C12H16CdN2O8 (C2/m) | r2SCAN+D3(BJ)-ATM | volume 9.5 A^3/atom; vs experiment: volume 9.86 Å³/atom (293 K, diffraction)
HfNb5WN7 (I4mm) | DFT-r2SCAN | volume 10.8 A^3/atom
Be3HgZn3S7 (R3m) | SevenNet-0 (machine-learned potential) | volume 18.6 A^3/atom
Pt2NiAl3 (P-4m2), P = 4 GPa | PET-OMat-S (machine-learned potential) | volume 16.3 A^3/atom
Mg2Pt4B (Cmmm), P = 6 GPa | DFT-PBEsol | volume 14.3 A^3/atom
GeSb2Te4 (R3m) | rev-vdW-DF2 | volume 31.7 A^3/atom
La2W2C3 (C2/m) | PET-OMat-S (machine-learned potential) | volume 16.6 A^3/atom
InAl2 (I4/mmm) | vdW-DF3-opt1 | volume 20.1 A^3/atom
HgZn4Se2Te3 (R3m) | DFT-PBEsol | volume 27.0 A^3/atom
ZrAuF6 (Fm-3m) | SOGGA | volume 19.0 A^3/atom
CdH2F4 (Fddd) | DFT-HSE06 | volume 10.5 A^3/atom
Pb2Cr3As2O2 (I-4m2), under biaxial strain of -2% in the (001) plane | DFT-r2SCAN (remark: doubtful: it relaxed to a cell whose proportions differ from the given one's by over 8%) | volume 17.2 A^3/atom
α-Zn3P2 (P42/nmc), -1.2% uniaxial deformation along [001] | DFT-PBEsol | volume 17.8 A^3/atom; vs experiment: unstrained Zn3P2 (P42/nmc): volume 18.59 Å³/atom (diffraction)
A15 Cr3Pt (Pm-3n), P = 5 GPa | MACE-MPA-0 (machine-learned potential) | volume 12.7 A^3/atom; vs experiment: Cr3Pt (Pm-3n) at ambient pressure: volume 13.03 Å³/atom (diffraction)
Cr4SiN3 (P63/mmc) | DFT-r2SCAN (remark: not the ground state) | volume 10.0 A^3/atom
CH2P4 (P1) | r2SCAN+D3(BJ) | volume 19.1 A^3/atom
Re3Si (Pm-3n) | DFT-PBEsol | volume 14.1 A^3/atom
Hf3S5Te (P3m1), +3.6% biaxial strain in the (0001) plane | rev-vdW-DF2 | volume 24.4 A^3/atom
Cu2Cr3TaS8 (R-3m), parallel (FM) spin order | DFT (LDA) | volume 16.0 A^3/atom
Pd3Ge (Fm-3m) | PET-OMat-S (machine-learned potential) | volume 15.2 A^3/atom
Pb9SnBi2 (P4/mmm) | PET-OMat-S (machine-learned potential) | volume 31.9 A^3/atom
ordered Ta1.5Nb1.5In (I4mm) | MACE-MPA-0 (machine-learned potential) | volume 19.0 A^3/atom
bilayer Ruddlesden–Popper La3Co2O7 | DFT-PBEsol | volume 11.9 A^3/atom
ZrTiSnS6 (R3), under biaxial strain of +2% in the (0001) plane | rev-vdW-DF2 | volume 22.2 A^3/atom
ordered SrAgP0.5Sb0.5 (P-6m2), P = 2 GPa | DFT-r2SCAN | volume 25.1 A^3/atom
RbAlSbH (P63mc) | DFT (LDA) | volume 25.7 A^3/atom
Na6Si2O7 (C2/m) | DFT-PBEsol | volume 14.2 A^3/atom
Ti3Al2Cu (P-3m1) | DFT-PBEsol | volume 15.2 A^3/atom
PbSn4HgSe6 (P2/m) | MACE-MPA-0 (machine-learned potential) | volume 27.4 A^3/atom
TaV2C2 (R-3m), under biaxial strain of +1.6% in the (11-20) plane | DFT-PBEsol | volume 11.2 A^3/atom
Ti2TaMo5 (P4/mmm) | DFT-PBEsol | volume 15.5 A^3/atom
Sc4PtNi2Ga (R-3m) | r2SCAN+rVV10 | volume 16.8 A^3/atom